Computed values

At the hybrid DFT (HSE06) level, FrCdCl3 (space group Pm-3m) (+1.5% shear strain between [110] and [001]) shows a calculated smallest valence-to-conduction band gap at the same k-point of 3.533 eV.

According to r2SCAN+SOC, Ba4SeTe3 (space group Pmmm) has a calculated smallest valence-to-conduction band gap at the same k-point of 1.787 eV.

According to hybrid DFT (HSE06), Au3 Cs3 P2 (space group R-3m) has a calculated smallest valence-to-conduction band gap at the same k-point of 1.884 eV.

According to hybrid DFT (HSE06), Al3 B2 Ga2 P7 (space group R3m) (at the lattice parameters of B2Ga2Al3As7) has a calculated smallest valence-to-conduction band gap at the same k-point of 1.488 eV.

At the r2SCANh+SOC level, Ba1 O8 P2 Zr1 (space group P-3m1) shows a calculated smallest valence-to-conduction band gap at the same k-point of 5.544 eV.

According to PBEsol0, rhombohedral BiFeO3 (space group R3c) (-3% biaxial strain in the (0001) plane, other dimensions held) has a calculated smallest valence-to-conduction band gap at the same k-point of 4.366 eV, a largest local magnetic moment (spin contribution) of 4.006 Bohr magnetons, a strain energy of 28.39 meV per atom and a mean in-plane stress (negative in compression) of -13.53 GPa. Experimentally, unstrained BiFeO3 (rhombohedrally distorted perovskite, R3c) has an ordered moment of 4.11 μB (single crystal, for Fe).

According to hybrid DFT (HSE06), O4 Si1 Sn1 (space group Cmmm) (uniaxially strained by +1% along [001]) has a calculated smallest valence-to-conduction band gap at the same k-point of 4.057 eV.

At the DD-PBE0 level, As1 F6 K1 (space group R-3) (uniaxially strained by +1.5% along [0001]) shows a calculated smallest valence-to-conduction band gap at the same k-point of 12.42 eV.

At the B3LYP level, Al1 As1 Se1 Zn1 (space group R3m) (ε_biax = -0.5% in the (0001) plane) shows a calculated smallest valence-to-conduction band gap at the same k-point of 2.811 eV.

At the hybrid DFT (HSE06) level, Ge2 Si5 Sn1 (space group Pmm2) ((100) in-plane biaxial strain of -3.6%, no out-of-plane cell relaxation) shows a calculated smallest valence-to-conduction band gap at the same k-point of 0.345 eV.

At the GLLB-SC level, C1 Si1 (space group Imm2) (ε_biax = +1.6% in the (100) plane) shows a calculated smallest valence-to-conduction band gap at the same k-point of 2.291 eV. Measurements on unstrained C1 Si1 (3C, F-43m) find a smallest direct gap of 6.0 eV (298 K).

At the hybrid DFT (HSE06) level, Al2 As1 In3 Sb4 (space group R3m) (at 0.5 GPa) shows a calculated smallest valence-to-conduction band gap at the same k-point of 0.335 eV.

According to hybrid DFT (HSE06), In4Al2AsSb5 (space group P3m1) (+1% biaxial strain in the (0001) plane) has a calculated smallest valence-to-conduction band gap at the same k-point of 0.280 eV, a strain energy of 2.121 meV per atom and a mean in-plane stress (negative in compression) of 1.061 GPa.

At the hybrid DFT (HSE06) level, Ac1 Br1 S1 (space group P4/nmm) (uniaxially strained by +2.4% along [001]) shows a calculated smallest valence-to-conduction band gap at the same k-point of 4.432 eV, a strain energy of 4.216 meV per atom and a uniaxial stress (+ tensile, − compressive) of 1.755 GPa.

According to BEEF-vdW, 2H-MoTe2 (space group P63/mmc) (-3% biaxial strain in the (0001) plane) has a calculated smallest valence-to-conduction band gap at the same k-point of 1.137 eV. Experiment gives unstrained MoTe2 (P63/mmc) a smallest direct gap of 1.03 eV (room-temperature photoluminescence).

At the B3PW91 level, KMgAsCl6 (space group P312) shows a calculated smallest valence-to-conduction band gap at the same k-point of 4.917 eV.

According to SOGGA, In3AlAs4 (space group R3m) (remark: doubtful: the gap is so narrow that the bands may be crossed or inverted) has a calculated smallest valence-to-conduction band gap at the same k-point of 0.095 eV.

According to DD-r2SCANH, LiNbO3-type ZnTiO3 (space group R3c) (+3% biaxial strain in the (0001) plane, other dimensions held) has a calculated smallest valence-to-conduction band gap at the same k-point of 5.151 eV. As measured, unstrained ZnTiO3 (R-3) has a band gap of 3.1 eV.

At the HSE06+D3 level, TiZr3SSe7 (space group P3m1) shows a calculated smallest valence-to-conduction band gap at the same k-point of 0.898 eV.

At the PBE0 level, YZn3InO6 (space group R3m) (on the lattice of ScZn3InO6) shows a calculated smallest valence-to-conduction band gap at the same k-point of 2.725 eV.

According to PBEsol+D3(BJ), Al2 In1 P2 Sb1 (space group Imm2) has a calculated smallest valence-to-conduction band gap at the same k-point of 0.260 eV.

According to hybrid DFT (HSE06), NaAgGe2H6 (space group Pm) has a calculated smallest valence-to-conduction band gap at the same k-point of 2.861 eV.

According to GW (G0W0 from HSE06), Al1 Nb1 O4 (space group F-43m) has a calculated smallest valence-to-conduction band gap at the same k-point of 7.696 eV.

According to AK13, Cd1 Cu2 Se1 Si1 Te3 (space group Cm) has a calculated smallest valence-to-conduction band gap at the same k-point of 1.039 eV.

According to DD-RSH-CAM, Ag1 K1 S2 Zn1 (space group P2/c) (at the lattice parameters of KAgCdS2) has a calculated smallest valence-to-conduction band gap at the same k-point of 4.289 eV.

At the hybrid DFT (HSE06) level, Br4 Ca1 Cs1 Rb1 (space group I4mm) shows a calculated smallest valence-to-conduction band gap at the same k-point of 5.537 eV.

At the r2SCAN+rVV10 level, Ga1 P1 Pt2 Zr2 (space group I-42d) shows a calculated smallest valence-to-conduction band gap at the same k-point of 1.303 eV.

At the revM06 level, Hg1 Mg1 S2 (space group P-4m2) shows a calculated smallest valence-to-conduction band gap at the same k-point of 3.573 eV.

According to r2SCAN+D3(BJ)-ATM, Ba1 Cu2 Ge1 S4 (space group P3121) has a calculated smallest valence-to-conduction band gap at the same k-point of 1.522 eV. Measurements on it find a band gap of 2.47 eV (powder).

At the hybrid DFT (HSE06) level, rutile GeO2 (space group P42/mnm) (+1% uniaxial strain along [110]) shows a calculated smallest valence-to-conduction band gap at the same k-point of 3.713 eV. When unstrained GeO2 (rutile, P42/mnm) is measured, the band gap is 4.68 eV.

According to SCAN0, wurtzite ZnS (space group P63mc) (uniaxially strained by +1.5% along [1-100]) has a calculated smallest valence-to-conduction band gap at the same k-point of 4.373 eV. Experimentally, unstrained ZnS (2H, P63mc) has a band gap of 3.91 eV (2 K, gap at Gamma).

According to hybrid DFT (HSE06), Lu1 O4 Sc1 (space group Cm) has a calculated smallest valence-to-conduction band gap at the same k-point of 5.655 eV.